Within GGA-PBEsol, Al₃Co (space group Cmcm, #63) is found to have a bulk elastic modulus of 128 GPa.

Within r²SCAN, CuNa₂O₂Rb (space group I4/mmm, #139) is found to have an electron effective mass m* of 0.70 m_0.

Mn3NiN (space group P-4m2) was studied in MACE-MPA-0 (machine-learned potential) (remark: doubtful), where its average volume per atom equals 10.6 Å3/atom. Experiment gives Mn3NiN (Pm-3m) a volume of 11.74 Å³/atom (diffraction).

Within r²SCAN, AgIrZn₂ (space group I4̄m2, #119) is found to have an average volume per atom of 14.6 Å3/atom.